DFT results

Calculations on cubic strontium hafnate (pressure: 4 GPa) with WC (remark: doubtful) yield a hole mass (harmonic mean over directions) of 1.270 m_e. With rigid-ion Morse (force field), we obtain for Zr2GeSiO8 in P-4m2 a volume of 25.5 Å³ per atom. As measured, Fe (Im-3m) has a volume of 11.73 Å³/atom (diffraction). Calculations on α-iron with PBE yield a volume of 11.3 Å³ per atom. With revTPSS, we obtain for F2Fe2OS2Sr2 in I4/mmm ([100] axis strained by +2%, remaining dimensions unchanged) a computed band gap of 0.00 eV. With r²SCAN, we obtain for Ga2LiPd in Fm-3m a lowest optical phonon at the zone centre (negative if imaginary) of 143.3 cm⁻¹. Calculations on AgFeNiAl in F-43m (on the lattice of RuFeNiAl) with LDA yield a net moment of 0.71 μB per atom. Calculations on Li3Cu5O4 in C2 (on the lattice of In3Cu5O4) with PBEsol+D3(BJ) (remark: doubtful: a control may not isolate what it is meant to, or may not be quite as described) yield a computed band gap of 1.29 eV. Calculations on B4GdOs2Pd2 in P4_2 with PBE+U yield an energy of formation of -0.34 eV per atom. With SevenNet-0 (machine-learned potential), we obtain for In4O4SSe in P-6m2 (-1% biaxial strain parallel to (0001)) an energy relative to the unstrained cell of 1.662 meV/atom and a mean in-plane stress, positive in tension of -1.696 GPa. With LDA, we obtain for AgCuIn2S4 in I-4 (remark: doubtful: it includes the strain energy of another functional's geometry) an energy of formation of -0.54 eV per atom. Calculations on As2LuPZn3 in P-6m2 ([0001] axis strained by +1%, remaining dimensions unchanged) with PET-OMAD-S (machine-learned potential) yield an energy relative to the unstrained cell of 1.253 meV/atom and a uniaxial stress, positive in tension of 1.596 GPa. Calculations on InAlO3 in R32 with PBE yield a density of 5.785 g/cm³, a mean distance to the nearest neighbour of 1.990 Å, a lattice constant a of 5.238 Å, a lattice constant c of 13.76 Å and a mean distance from the Al site to its 6 nearest neighbours of 1.971 Å. As measured, AlPO4 (phase not stated) has an optical gap of 8.1 eV. With HSE06, we obtain for cristobalite-type aluminium phosphate in I-4 a computed band gap of 7.44 eV. Calculations on CsCl-type CsH in Pm-3m with PBEsol (remark: without LO-TO splitting) yield a top optical phonon of 366 cm⁻¹. When Fe0.25Co0.25Ni0.25Pt0.25 (alloy, Fm-3m) is measured, the saturation moment per atom is 1.464 μB (magnetization isotherm at 50 K). With revTPSS, we obtain for CoFeNiPt in Pmmm a net moment of 1.41 μB per atom. Calculations on O8Si2TaY in I-4m2 ([001], [110] shear strain component = +4.5%) with HSE06@PBE yield a computed band gap of 5.48 eV. Experiment gives unstrained In2O3 (R-3c) a volume of 12.61 Å³/atom (diffraction). With MACE-MPA-0 (machine-learned potential), we obtain for Rh2O3(II)-type indium(III) oxide (+1.5% biaxial strain parallel to (001)) a volume of 13.0 Å³ per atom. Calculations on Ag2PdP2O7 in C2/c (+2% biaxial strain in the (010) plane, other dimensions held) with LDA (remark: doubtful: a control may not isolate what it is meant to, or may not be quite as described) yield a mean in-plane stress, positive in tension of 4.392 GPa. In experiments on unstrained Ga0.5In0.5As (alloy, F-43m), the band gap is 0.75 eV. Calculations on InGaAs2 in P3m1 (-1% biaxial strain in the (0001) plane) with r2SCANh yield a computed band gap of 0.32 eV. With r2SCAN+rVV10, we obtain for ordered Hf0.375Ti0.625Si in Pmm2 (pressure: 10 GPa) a density of states within about 0.4 eV of the Fermi level of 0.467 states/eV per atom. With PBE, we obtain for SiC7 in P-43m a density of 3.368 g/cm³, a mean distance to the nearest neighbour of 1.634 Å, a lattice constant a of 3.810 Å and a mean distance from the C site to its 4 nearest neighbours of 1.636 Å. Calculations on Ru2Co3Ni5 in P-6m2 with SevenNet-0 (machine-learned potential) yield an elastic constant C44 of 46.43 GPa, a Poisson's ratio (Hill average) of 0.390, a longitudinal speed of sound in a polycrystal of 5.542 km/s, a transverse speed of sound in a polycrystal of 2.356 km/s and an elastic Debye temperature of 350.1 K. Calculations on rhombohedral perovskite LAO with PBE (remark: doubtful) yield a lowest optical phonon at the zone centre (negative if imaginary) of 25.12 cm⁻¹. Calculations on ordered BiTe0.5Se0.5 in P3m1 with revPBE+D3(BJ) yield a volume of 30.5 Å³ per atom.